Computed values

Ag3PSe4 (space group Pmn21), substitutional Fe on the P site, 1 in 4 | r2SCAN meta-GGA | unit-cell parameter a: 8.012 Å | b-axis lattice constant: 7.226 Å | c-axis lattice parameter: 6.721 Å | average of the 4 shortest interatomic distances from the doping site: 2.315 Å | change in average atomic volume: -0.236 %
ordered VMoGe1.5Si2.5 (space group Amm2), substitutional Mn on the vanadium site (next to 3 Ge and 7 Si), 1 in 6 | r2SCAN meta-GGA | unit-cell parameter a: 9.074 Å | b-axis lattice constant: 4.542 Å | c-axis lattice parameter: 7.890 Å | average of the 10 shortest interatomic distances from the doping site: 2.603 Å | change in average atomic volume: -0.755 %
thortveitite (Sc2Si2O7) (space group C2/m), substitutional Er on the Sc site, 1 in 8 | DFT (PBEsol) | unit-cell parameter a: 6.526 Å | b-axis lattice constant: 8.520 Å | c-axis lattice parameter: 4.692 Å | average of the 6 shortest interatomic distances from the doping site: 2.253 Å | change in average atomic volume: 1.142 %
Chevrel-phase UMo6S8, substitutional Cl on the S site (3-fold site), 6.25% Cl | DFT (PBEsol) | unit-cell parameter a: 8.877 Å | c-axis lattice parameter: 11.38 Å | average of the 3 shortest interatomic distances from the doping site: 2.437 Å | change in average atomic volume: 0.636 %
LaRhSi2 (space group C2/c) | r2SCAN meta-GGA | unit-cell parameter a: 4.344 Å | b-axis lattice constant: 16.95 Å | c-axis lattice parameter: 4.202 Å
epsilon-FeSi (space group P213), V substituting for Si, 1 in 16 | r2SCAN meta-GGA (remark: doubtful: the cells may be in different spin or electronic states, so their differences needn't come from the stated change) | unit-cell parameter a: 4.445 Å | average of the 13 shortest interatomic distances from the doping site: 2.541 Å | change in average atomic volume: 2.922 %
ZrAu3 (space group Pmmn) | r2SCAN meta-GGA | unit-cell parameter a: 4.842 Å | b-axis lattice constant: 6.130 Å | c-axis lattice parameter: 4.922 Å; vs expt.: a = 4.802 Å (polycrystal, X-ray Rietveld refinement, on the paper's own axes)
ordered GaP0.375As0.625 (space group Cm) | r2SCAN meta-GGA | unit-cell parameter a: 25.87 Å | b-axis lattice constant: 3.950 Å | c-axis lattice parameter: 6.844 Å
Nb3Si2 (space group P4/mbm), substitutional Mn on the Si site, 1 in 12 | r2SCAN meta-GGA | unit-cell parameter a: 6.752 Å | c-axis lattice parameter: 3.494 Å | average of the 9 shortest interatomic distances from the doping site: 2.651 Å | change in average atomic volume: 0.268 %
B5As3Sb2 (space group C2) | r2SCAN meta-GGA | unit-cell parameter a: 11.09 Å | b-axis lattice constant: 4.971 Å | c-axis lattice parameter: 7.846 Å | D_calc: 5.655 g/cc | nearest-neighbor distance averaged over all atoms: 2.113 Å | ∠(a, c) of the conventional cell: 134.8 °
YIrZn (space group Cmcm) | r2SCAN meta-GGA | unit-cell parameter a: 4.126 Å | b-axis lattice constant: 9.894 Å | c-axis lattice parameter: 5.540 Å
PtPdSi (space group P4/nmm), substitutional Ga on the Si site, 1 in 8 | r2SCAN meta-GGA | unit-cell parameter a: 3.807 Å | c-axis lattice parameter: 6.254 Å | average of the 9 shortest interatomic distances from the doping site: 2.658 Å | change in average atomic volume: 0.390 %
stannite Cu2ZnSnSe4, substitutional Rh on the Cu site, 10% Rh | r2SCAN meta-GGA | unit-cell parameter a: 5.682 Å | c-axis lattice parameter: 11.53 Å | average of the 4 shortest interatomic distances from the doping site: 2.465 Å | change in average atomic volume: 0.680 %
Ta3WS7Se (space group Cm) | r²SCAN+rVV10 | unit-cell parameter a: 5.722 Å | b-axis lattice constant: 3.304 Å | c-axis lattice parameter: 24.79 Å
InSbGeTe4, substitutional Ni on the In site in a sheet, 1 in 4 | r2SCAN meta-GGA | unit-cell parameter a: 4.224 Å | z_max − z_min of the atomic positions: 10.76 Å | average of the 6 shortest interatomic distances from the doping site: 2.728 Å | per-atom area change ΔA/A_0: -1.950 %
La4O (space group R-3m), substitutional Ba on the La site (12-fold site), 1 in 28 | DFT (PBEsol) | unit-cell parameter a: 7.216 Å | c-axis lattice parameter: 8.860 Å | average of the 12 shortest interatomic distances from the doping site: 3.648 Å | change in average atomic volume: 0.575 %
Zr4RuAlC2 (space group P-6m2), substitutional N on the C site, 1 in 8 | r2SCAN meta-GGA | unit-cell parameter a: 3.270 Å | c-axis lattice parameter: 14.14 Å | average of the 6 shortest interatomic distances from the doping site: 2.294 Å | change in average atomic volume: -0.553 %
LaIn2Sn (space group P4/mmm), substitutional Ba on the La site, 1 in 8 | r2SCAN meta-GGA | unit-cell parameter a: 4.739 Å | c-axis lattice parameter: 4.936 Å | average of the 12 shortest interatomic distances from the doping site: 3.449 Å | change in average atomic volume: 1.462 %
B4P2AsSb (space group R3m) | r2SCAN meta-GGA | unit-cell parameter a: 3.384 Å | c-axis lattice parameter: 33.25 Å
Ti6CoGa2 (space group P-62m) | r2SCAN meta-GGA | unit-cell parameter a: 7.296 Å | c-axis lattice parameter: 3.085 Å
Ti2AlC MAX phase (space group P63/mmc), substitutional Si on the C site, 1 in 8 | r2SCAN meta-GGA | unit-cell parameter a: 3.102 Å | c-axis lattice parameter: 13.76 Å | average of the 6 shortest interatomic distances from the doping site: 2.311 Å | change in average atomic volume: 3.400 %
double perovskite Cs2NaFeCl6 (space group Fm-3m) | r2SCAN meta-GGA | unit-cell parameter a: 10.36 Å; vs expt.: a = 10.278 Å (30 K, neutron powder diffraction)
Co8Ni (space group I4/mmm) | r2SCAN meta-GGA | unit-cell parameter a: 7.441 Å | c-axis lattice parameter: 3.510 Å
PtAg (space group Pmmn), substitutional Pb on the Ag site, 1 in 16 | DFT (PBEsol) | unit-cell parameter a: 2.799 Å | b-axis lattice constant: 4.727 Å | c-axis lattice parameter: 4.832 Å | average of the 14 shortest interatomic distances from the doping site: 2.990 Å | change in average atomic volume: 1.293 %
La2ScZn (space group P4mm) | r2SCAN meta-GGA | unit-cell parameter a: 3.569 Å | c-axis lattice parameter: 8.803 Å
ordered Ga0.75Al0.25Se (space group P3m1), substitutional In on the Al site (site 2 of 2), 12.5% In | HSE06+D3 | unit-cell parameter a: 3.762 Å | c-axis lattice parameter: 32.98 Å | average of the 4 shortest interatomic distances from the doping site: 2.613 Å | change in average atomic volume: 0.532 %
RhSi2 (space group C2/m) | DFT (PBEsol) | unit-cell parameter a: 5.571 Å | b-axis lattice constant: 11.07 Å | c-axis lattice parameter: 5.571 Å
Cs2Cu3SnF12 (space group R-3m) | r2SCAN meta-GGA (remark: not the ground state) | unit-cell parameter a: 7.099 Å | c-axis lattice parameter: 20.41 Å; vs expt.: a = 7.132, c = 20.367 Å (rhombohedral kagome, 300 K, hexagonal setting, synchrotron X-ray powder diffraction)
Np2Ni2In (space group P4/mbm) | DFT (PBEsol) (remark: not the ground state) | unit-cell parameter a: 7.023 Å | c-axis lattice parameter: 3.727 Å | D_calc: 12.76 g/cc | nearest-neighbor distance averaged over all atoms: 2.723 Å | min. internuclear distance: 2.673 Å
SnSb2Te4 (space group R-3m), substitutional Y on the Sb site, 25% Y | r²SCAN+rVV10 | unit-cell parameter a: 4.346 Å | c-axis lattice parameter: 42.13 Å | average of the 6 shortest interatomic distances from the doping site: 3.086 Å | change in average atomic volume: 0.831 %
antiperovskite Ba3SnO (space group Pm-3m) | r2SCAN meta-GGA | unit-cell parameter a: 5.464 Å | D_calc: 5.565 g/cc | nearest-neighbor distance averaged over all atoms: 2.958 Å | mean interatomic distance between barium and its 2 nearest neighbouring atoms: 2.732 Å; vs expt.: a = 5.444 Å (single crystal, 295 K, single-crystal XRD)
Ni2AuSn4 (space group R-3m), substitutional Zn on the Ni site, 1 in 8 | r2SCAN meta-GGA | unit-cell parameter a: 4.275 Å | c-axis lattice parameter: 26.69 Å | average of the 8 shortest interatomic distances from the doping site: 2.764 Å | change in average atomic volume: 2.163 %